Comparing methods with experiment: volume

### NaLi5Sn4 (R3m)
| source | value | notes |
|---|---|---|
| r2SCAN meta-GGA | 22.27 Å³/atom | calculated |
| measured | 20.31 Å³/atom | diffraction |

### CaCl2-type CaBr2 (Pnnm)
| source | value | notes |
|---|---|---|
| PBE0 | 33.66 Å³/atom | calculated |
| DFT (PBE) | 34.05 Å³/atom | calculated |
| DFT-LDA | 30.04 Å³/atom | calculated |
| measured | 32.74 Å³/atom | diffraction |

### Na2SeO4 (Fddd)
| source | value | notes |
|---|---|---|
| HSE06 hybrid DFT | 14.11 Å³/atom | calculated |
| DFT-LDA | 13.22 Å³/atom | calculated |
| r2SCAN meta-GGA | 13.77 Å³/atom | calculated |
| measured | 13.94 Å³/atom | diffraction |

### C14H16N2O6 (P-1)
| source | value | notes |
|---|---|---|
| r²SCAN+D3(BJ)-ATM | 8.6 Å³/atom | calculated |
| HSE06+D3(BJ) | 8.858 Å³/atom | calculated |
| PET-MAD-S 1.6+D3(BJ) (machine-learned potential) | 8.517 Å³/atom | calculated |
| measured | 9.51 Å³/atom | 298 K, diffraction |

### C4H12I4PtS2 (P21/c)
| source | value | notes |
|---|---|---|
| r²SCAN+rVV10 | 15.06 Å³/atom | calculated |
| measured | 16.09 Å³/atom | 293 K, diffraction |

### PdC10N2H10I2 (C2/m)
| source | value | notes |
|---|---|---|
| r²SCAN+rVV10 | 12.71 Å³/atom | calculated |
| measured | 13.68 Å³/atom | 293 K, diffraction |

### Sr2GeSe4 (Ama2)
| source | value | notes |
|---|---|---|
| DFT (PBE) | 30.04 Å³/atom | calculated |
| r2SCAN meta-GGA | 29.44 Å³/atom | calculated |
| DFT (PBEsol) | 28.18 Å³/atom | calculated |
| measured | 28.70 Å³/atom | diffraction |

### VC10O6N3H8 (C2)
| source | value | notes |
|---|---|---|
| rVV10 | 9.904 Å³/atom | calculated |
| r²SCAN+D3(BJ)-ATM | 9.887 Å³/atom | calculated |
| r²SCAN+rVV10 | 9.65 Å³/atom | calculated |
| measured | 10.31 Å³/atom | 293 K, diffraction |

### La2MoTe3O12 (Pnma)
| source | value | notes |
|---|---|---|
| r²SCAN+D4 | 15.35 Å³/atom | calculated |
| r2SCAN meta-GGA | 16.37 Å³/atom | calculated |
| measured | 16.18 Å³/atom | 293 K, diffraction |

### CaAuSb (P63/mmc)
| source | value | notes |
|---|---|---|
| DFT-LDA | 23.87 Å³/atom | calculated |
| DFT (PBE) | 26.17 Å³/atom | calculated |
| r2SCAN meta-GGA | 25.63 Å³/atom | calculated |
| measured | 23.85 Å³/atom | diffraction |

### LaCr2Al20 (Fd-3m)
| source | value | notes |
|---|---|---|
| r2SCAN meta-GGA | 16.38 Å³/atom | calculated |
| measured | 16.75 Å³/atom | 293 K, diffraction |
| measured | 16.74 Å³/atom | 298 K, diffraction |

### Ba2Cd(HPO4)2(H2PO4)2 (P21/c)
| source | value | notes |
|---|---|---|
| r2SCAN meta-GGA | 11.59 Å³/atom | calculated |
| measured | 11.49 Å³/atom | diffraction |